First-principles data

HSE gives Sr2CaO3 (P-3m1, No. 164) (-1% equibiaxial strain in (0001)) a theoretical direct gap Eg,dir of 5.029 eV.
r²SCAN predicts that alpha-copper indium selenide (-0.8% axial strain in the [110] direction) has a cell volume per atom of 24 Å³/atom. As measured, unstrained CuInSe2 (I-42d) has a volume of 24.30 Å³/atom (293 K, diffraction).
PBEsol+D3(BJ) gives wurtzite zinc monoselenide (-1.5% equibiaxial strain in (10-10)) a static εr of 9. When unstrained ZnSe (F-43m) is measured, the static permittivity is 9.1 (clamped).
GGA-PBEsol predicts that wolframite-type indium orthovanadate has a lattice parameter a of 4.734 Å, a unit-cell edge length b of 5.632 Å, a c of 4.931 Å, a mass per unit volume of 5.808 g/cc, a mean NN distance of 1.834 Å and a β (conventional cell) of 92.09 deg. Measurements on InVO4 (phase not stated) find a density of 4.61 g/cm³ (crystalline phase).
r²SCAN gives CuAuSn (I4/mmm, No. 139) (+4.5% axial strain in the [110] direction) an electronic DOS in a window of about ±0.2 eV centered on the Fermi energy of 0.302 states/eV per atom and a longitudinal stress in uniaxial tension (+) or compression (−) of 2.479 GPa.
r²SCAN predicts that HgPb4S5 (R-3m, No. 166) (remark: doubtful) has an effective mass of electrons of 0.25 m_0.
optB86b-vdW gives YPtAu2 (P4/mmm, No. 123) an E_f of -0.7 eV per atom.
SCAN0 predicts that ordered Mg0.75Hg0.25O (Cmmm, No. 65) has a theoretical direct gap Eg,dir of 3.567 eV.